DFT results

| Formula | Space group | System | Theory | Remark | Result | expt. |
|---|---|---|---|---|---|---|
| monoclinic FeReS4 | P2/m | - | PET-OMat-S (machine-learned potential) | - | ΔH_f -0.36 eV/atom | - |
| tetragonal SrBaRu2O6 | P4/mmm | -1.5% biaxial strain in the (001) plane | DFT (PBEsol) | - | out-of-plane strain ε_⊥ for the (001) orientation 1.252 % | - |
| cubic Cs2IBr | Fm-3m | -0.8% biaxial strain in the (001) plane | DFT (PBE) | - | cell volume per atom 47.0 Å³ per atom | - |
| tetragonal hafnium(IV) oxide | - | -1% uniaxial strain along [001] | DFT (PBE) | without LO-TO splitting | highest Γ-point phonon frequency 657 cm^-1 | unstrained HfO2 (monoclinic, P21/c): highest zone-centre phonon 774 cm⁻¹ (highest Raman-active mode, Raman spectroscopy) |
| hexagonal AlZn | P-6m2 | - | r²SCAN+D3(BJ) | doubtful | mean Fermi speed 15.30 10⁵ m/s | - |
| rhombohedral CdMgSTe | R3m | - | DFT (PBEsol) | - | conduction-band effective mass 0.14 m_0 | - |
| trigonal ZrV5CN5 | P3m1 | - | revTPSS | - | DOS near E_F (about ±0.4 eV) 0.427 states/eV per atom | - |
| TaTiO4 | Cmmm | - | DFT (PBEsol) | - | crystallographic density D_x 7.298 g/cm3; avg. NN distance r_NN 1.997 angstrom; cell length a 6.619 angstrom; unit cell dimension b 6.748 angstrom; c 2.984 angstrom; average distance from the Ti site to its 6 nearest neighbors 1.995 angstrom | - |
| trigonal TiSnS4 | P-3m1 | - | SevenNet-0+D3(BJ) (machine-learned potential) | - | cell volume per atom 20.2 Å³ per atom | - |
| FeI2 | P-3m1 | +1% biaxial strain in the (0001) plane | rev-vdW-DF2 | - | out-of-plane strain ε_⊥ for the (0001) orientation -0.616 % | - |
| NbTa2O6 | P-3m1 | +2.4% biaxial strain in the (0001) plane | DFT (r2SCAN) | without LO-TO splitting | highest Γ-point phonon frequency 608 cm^-1 | - |
| lonsdaleite elemental silicon | - | - | DFT (PBEsol) | - | bulk modulus K 93 GPa | Si (Fd-3m): bulk modulus 99 GPa (experimental reference value) |
| orthorhombic ZrNiGe2 | Pmn21 | - | DFT (PBEsol) | - | longest Zr bond length in the first coordination shell 3.138 angstrom | - |
| trigonal Ga2AlP2N | P3m1 | - | PBE+D3(BJ) | - | cell volume per atom 17.4 Å³ per atom | - |
| cubic TiPb2TaO6 | Fm-3m | - | SevenNet-0 (machine-learned potential) | without LO-TO splitting | highest Γ-point phonon frequency 750 cm^-1 | - |
| trigonal K2Co2B2O7 | P-31c | - | PBE+U | - | calculated k-mesh bandgap (can be wider than the actual bandgap, values under 0.1 eV given as 0) 0.47 eV | - |
| orthorhombic Sr3ZrHfTiO9 | Amm2 | +1.5% biaxial strain in the (100) plane | DFT-LDA | - | cell volume per atom 13.2 Å³ per atom | - |
| trigonal NbTaSTe3 | P3m1 | - | r²SCAN+rVV10 | - | cell volume per atom 25.5 Å³ per atom | - |
| tetragonal In3P2As | I-4m2 | - | PBE0 | - | calculated energy gap 1.65 eV | - |
| titanium nickelide austenite | - | - | TPSS | - | cell volume per atom 13.2 Å³ per atom | TiNi (P21/m): volume 13.68 Å³/atom (diffraction) |
| monoclinic InAl3O6 | Cm | - | DFT (PBE) | - | conduction-band effective mass 0.34 m_0 | - |
| orthorhombic tridymite (silicon(IV) oxide) | C2221 | -2.4% biaxial strain in the (100) plane, other dimensions held | Vashishta (force field) | - | E_strain 3.901 meV/atom; half-trace of the in-plane stress tensor (compression negative) -1.901 GPa | - |
| monoclinic Co3Pd2 | C2/m | - | MACE-MPA-0 (machine-learned potential) | - | G_Hill 78.29 GPa; VRH Young's modulus 205.7 GPa; Poisson's ratio (Hill) 0.313; longitudinal sound speed in the polycrystalline material 5.376 km s⁻¹; transverse sound velocity v_t of the polycrystalline aggregate 2.802 km s⁻¹; Debye temperature from elastic constants 397.2 K | - |
| La2NiIn5Ga5 | I-4m2 | +1.6% biaxial strain in the (001) plane, other dimensions held | DFT (PBE) | - | DOS near E_F (about ±0.4 eV) 0.398 states/eV per atom; E_strain 4.418 meV/atom; half-trace of the in-plane stress tensor (compression negative) 1.752 GPa | - |
| LaInN2 | P4/mmm | at 6 GPa | DFT (r2SCAN) | - | cell volume per atom 15.4 Å³ per atom | - |
| cubic ScGaO3 | Pm-3m | - | optB88-vdW | - | directionally averaged hole effective mass (harmonic mean) 0.688 m_0; G_Hill 98.25 GPa; VRH Young's modulus 251.7 GPa; elastic stiffness c11 353.7 GPa; elastic stiffness c12 110.8 GPa | - |
| tetragonal WIrAl3 | I4mm | - | DFT (PBE) | - | calculated energy gap 0.00 eV | - |
| CuAu-type copper indium ditelluride | - | at 2 GPa | DFT-LDA | - | bulk modulus K 64 GPa | CuInTe2 (I-42d) at ambient pressure: bulk modulus 45.4 GPa |
| PbTiO2S | P4/mmm | - | DFT (PBE) | - | G_Hill 64.49 GPa; VRH Young's modulus 163.4 GPa; elastic stiffness c11 266.8 GPa; elastic stiffness c12 138.0 GPa; elastic stiffness c13 38.41 GPa | - |
| Rb2PtH6 | Fm-3m | - | DFT (PBEsol) | - | crystallographic density D_x 4.138 g/cm3; avg. NN distance r_NN 1.949 angstrom; cell length a 8.421 angstrom; average distance from the Rb site to its 12 nearest neighbors 3.013 angstrom | - |
| NbZr2CN2 | P3m1 | - | PET-OMat-S (machine-learned potential) | without LO-TO splitting | highest Γ-point phonon frequency 594 cm^-1 | - |
| tetragonal Li2HgI4 | I-4 | - | DFT (r2SCAN) | - | calculated direct band gap 2.470 eV | - |